When NaIn3Sb2Te2 in P-4m2 is calculated with HLE17, the calculated minimum direct band gap is 0.374 eV. We ran HSE06+D3 on carbon dioxide in P42/mnm (at 4 gigapascals) and found that its cell volume per atom is 11.8 Å^3/atom. In experiments on CO2 (Pa-3) at ambient pressure, the volume is 14.82 Å³/atom (150 K, diffraction). When A15 V3Pt in Pm-3n (+2.4% (001) biaxial strain) is calculated with DFT-PBEsol (remark: without LO-TO splitting), the top zone-centre optical mode is 282 cm^-1. When CaMgS2 in R-3m is calculated with PET-MAD-S 1.6 (machine-learned potential), the enthalpy of formation is -2.08 eV per atom. When Ti4Mn in I4/m is calculated with DFT-HSE06, the density of electronic states g(E) within roughly 0.2 eV on either side of the Fermi level is 0.745 states/eV per atom. When Zr3AuGa5 in P-62m is calculated with DFT-PBEsol, the cell volume per atom is 17.5 Å^3/atom. When Pb2SnSSe2 in P-3m1 (+2% (10-10) biaxial strain) is calculated with DFT-r2SCAN, the E(ε) − E(0) is 5.993 meV atom⁻¹ and the mean biaxial stress (tension positive) is 1.697 GPa. We ran GAM on TiIr in Cmmm (-1.5% (001) biaxial strain) (remark: without LO-TO splitting) and found that its top zone-centre optical mode is 326 cm^-1.